First-principles data

rhombohedral LaAlO₃ | sX-LDA | theoretical widest gap in the density of states around E_F: 5.123 eV | theoretical E_gap (HOMO-LUMO): 5.123 eV [experimental value: band gap 5.6 eV (single crystal, optical measurement)]
Al6 As4 P1 Sb1 (Pm, #6), neutral vacant Al site (Va_Al) (next to 3 As and 1 Sb), cell size N_atoms = 24 | DFT-PBEsol (remark: doubtful) | theoretical widest gap in the density of states around E_F: 0.471 eV
Al1 Be1 Ga1 Te4 (I4̄, #82), neutral vacant Te site (Va_Te), cell size N_atoms = 35 | DFT-HSE06 | theoretical widest gap in the density of states around E_F: 1.654 eV | theoretical E_gap (HOMO-LUMO): 1.654 eV
wolframite-type NiMoO4 (P2/c), Be substituting for Ni, 1 in 4 | DFT-HSE06 (remark: not the ground state) | theoretical widest gap in the density of states around E_F: 3.167 eV | theoretical E_gap (HOMO-LUMO): 3.167 eV | total spin magnetic moment of the cell: 6 μB | maximum atom-resolved spin moment: 1.736 μB [experimental value: undoped NiMoO4 (P2/c): band gap 1.7 eV (polycrystal, 295 K, optical reflectance edge)]
Br12 Ni1 Sc7 (R3̄, #148) | DFT-PBEsol (remark: doubtful: the moment doesn't fit the electron count, so bands are partly filled on this k-mesh) | theoretical widest gap in the density of states around E_F: 0.216 eV | theoretical E_gap (HOMO-LUMO): 0.000 eV
C7 Ge1 Si8 (Amm2, #38) | DFT-HSE06 | theoretical widest gap in the density of states around E_F: 0.618 eV | theoretical E_gap (HOMO-LUMO): 0.618 eV
Br2 F4 Rb2 Se1 (I4/mmm, #139), Ba-on-Rb substitution (Ba_Rb), sublattice concentration 1/8 | DFT-HSE06 | theoretical widest gap in the density of states around E_F: 1.786 eV | theoretical E_gap (HOMO-LUMO): 0.000 eV | maximum atom-resolved spin moment: 0.135 μB
YWN3 (Pmc21), neutral N interstitial, 30-atom cell | DFT-HSE06 | theoretical widest gap in the density of states around E_F: 1.709 eV | theoretical E_gap (HOMO-LUMO): 1.709 eV | total spin magnetic moment of the cell: 1 μB | maximum atom-resolved spin moment: 0.258 μB
Ga2 Se6 Zn3 (R3, #146), neutral vacant Ga site (Va_Ga) (site 1 of 2), cell size N_atoms = 44 | DFT-PBEsol (remark: doubtful: the moment doesn't fit the electron count, so bands are partly filled on this k-mesh) | theoretical widest gap in the density of states around E_F: 1.143 eV | theoretical E_gap (HOMO-LUMO): 0.000 eV
Al6 Ca4 O13 (I4̄3m, #217), Y-on-Ca substitution (Y_Ca), sublattice concentration 1/8 | DFT-HSE06 | theoretical widest gap in the density of states around E_F: 5.198 eV | theoretical E_gap (HOMO-LUMO): 0.000 eV
Be1 Li1 N1 (P2₁/c, #14) | DFT-HSE06 | theoretical widest gap in the density of states around E_F: 3.922 eV | theoretical E_gap (HOMO-LUMO): 3.922 eV
Ba9 K9 Sb8 Te1 (P1, #1), intermediate pair configuration | optB88-vdW | theoretical widest gap in the density of states around E_F: 0.636 eV | theoretical E_gap (HOMO-LUMO): 0.000 eV